Formula & Symmetry & Case & Functional & Remark & Result & measured \\
\hline
Zr$_{2}$YN$_{3}$(001) & I4/mmm, no. 139 & film 13.9 angstroms in thickness & GGA-PBEsol & - & mean density of states in a window of roughly ±0.2 eV centred on E$_{F}$ 0.261 states/eV per atom & - \\
ZnLaSi(110) & I4$_{1}$md, no. 109 & film 6.0 angstroms in thickness & HSE & doubtful: it includes the strain energy of another functional's geometry & γ$_{surf}$ 1.1 J/m2 & - \\
Nb$_{2}$Ti$_{2}$C$_{3}$N(11$\bar{2}$0) & R$\bar{3}$m, no. 166 & film 7.7 angstroms in thickness & GGA-PBEsol & - & WF 3.7 eV & - \\
Sn$_{6}$Au$_{3}$Ni$_{2}$Co & C2/m, no. 12 & - & MACE-MPA-0 (machine-learned potential) & - & E$_{form}$ -0.2 eV per atom & - \\
ordered WS0.5Se0.5Te & P3m1 & neutral sulfur-on-selenium antisite defect, 24-atom cell & RS-DDH & - & computed maximum bandgap in the neighbourhood of the Fermi energy 0.829 eV; computed highest occupied to lowest unoccupied eigenvalue gap 0.829 eV & - \\
Rb$_{2}$Se$_{2}$O$_{7}$ & C2/c, no. 15 & chlorine incorporated on the oxygen sublattice (site 1 of 4), 1 out of 28 & r²SCAN & - & M$_{tot}$ per cell 1 Bohr magnetons; largest single-site spin moment (m$_{max}$) 0.232 Bohr magnetons & - \\
TiYSi$_{2}$O$_{7}$ & C2, no. 5 & - & HSE & doubtful & computed maximum bandgap in the neighbourhood of the Fermi energy 3.268 eV & - \\
Mo$_{3}$Nb$_{2}$Ta & Cmmm, no. 65 & manganese incorporated on the molybdenum sublattice (next to 4 Mo and 4 Nb), 1 out of 12 & GGA-PBEsol & - & mean density of states in a window of roughly ±0.4 eV centred on E$_{F}$ 0.728 states/eV per atom & - \\
Bi$_{2}$Na$_{5}$Cs & P3m1, no. 156 & - & SevenNet-l3i5 (machine-learned potential) & doubtful: it relaxed to a cell whose proportions differ from the given one's by over 8% & elastic stiffness c11 24.40 GPa; elastic stiffness c12 9.83 GPa; elastic stiffness c13 8.11 GPa; elastic stiffness c33 34.16 GPa; elastic stiffness c44 -0.12 GPa & - \\
CoNiSi & Pnma & - & r²SCAN & - & unit-cell edge length a 4.924 angstrom; b 3.650 angstrom; c 6.988 angstrom & a = 4.964 Å (powder, Guinier X-ray diffraction, on the paper's own axes) \\
BeLiSb & P4/nmm, no. 129 & - & PET-OMAD-S (machine-learned potential) & - & volume 17 Å³/atom & BeLiSb (P63mc): volume 16.78 Å³/atom (diffraction) \\
CoBaSi$_{2}$(100) & Pmmn, no. 59 & film 7.7 angstroms in thickness & r2SCAN+rVV10 & - & γ$_{surf}$ 1.3 J/m2 & - \\
Mo$_{2}$PbCaO$_{8}$ & I$\bar{4}$, no. 82 & - & mBEEF & - & conduction-band effective mass 2.01 m_0 & - \\
PtTe(101) & P4$_{2}$/mmc, no. 131 & film 13.6 angstroms in thickness & r2SCAN+SOC & - & ionization potential (IP) 4.9 eV & - \\
Al4Co & C2/m & - & r2SCAN-L & - & mean density of states in a window of roughly ±0.4 eV centred on E$_{F}$ 0.336 states/eV per atom & - \\
AlGa$_{3}$Pt$_{2}$Sc$_{2}$(010) & Cm, no. 8 & film 4.2 angstroms in thickness & optB88-vdW & doubtful: it includes the strain energy of another functional's geometry & γ$_{surf}$ 1.5 J/m2 & - \\
NiPtFe$_{2}$(100) & I$\bar{4}$m2, no. 119 & film 5.5 angstroms in thickness & GGA-PBEsol & - & net spin moment 1.7 Bohr magnetons per atom & - \\
Sc3In2AlN6 & Pm & neutral N vacancy (site 6 of 6), 48-atom cell, from the pure elements & vdW-DF3-opt1 & doubtful: it includes the strain energy of another functional's geometry & defect formation energy 2.2 eV & - \\
Pd$_{3}$BaGe & Imma, no. 74 & - & GGA-PBEsol & - & mean density of states in a window of roughly ±0.4 eV centred on E$_{F}$ 0.413 states/eV per atom & - \\
Al$_{6}$Co$_{5}$Ir & C2/m, no. 12 & nickel incorporated on the cobalt sublattice (site 1 of 3), 1 out of 15 & r²SCAN & doubtful: the cells may be in different spin or electronic states, so their differences needn't come from the stated change & substitutional energy -0.7 eV & - \\
Cd$_{2}$RbCsP$_{2}$ & P$\bar{3}$m1, no. 164 & - & r2SCAN+D4+SOC & - & computed smallest valence-to-conduction band gap at the same k-point 0.681 eV & - \\
Co$_{3}$Rh$_{2}$(101) & I4/mmm, no. 139 & film 7.7 angstroms in thickness & SevenNet-0 (machine-learned potential) & - & γ$_{surf}$ 2.2 J/m2 & - \\
W$_{3}$Ta$_{4}$Ti$_{4}$ & C2/m, no. 12 & - & r2SCAN+SOC & doubtful: it includes the strain energy of another functional's geometry & E$_{form}$ 0.0 eV per atom & - \\
Sn$_{3}$PbBa$_{4}$O$_{12}$ & Im$\bar{3}$m, no. 229 & - & GGA-PBEsol & - & mean density of states in a window of roughly ±0.4 eV centred on E$_{F}$ 0.263 states/eV per atom & - \\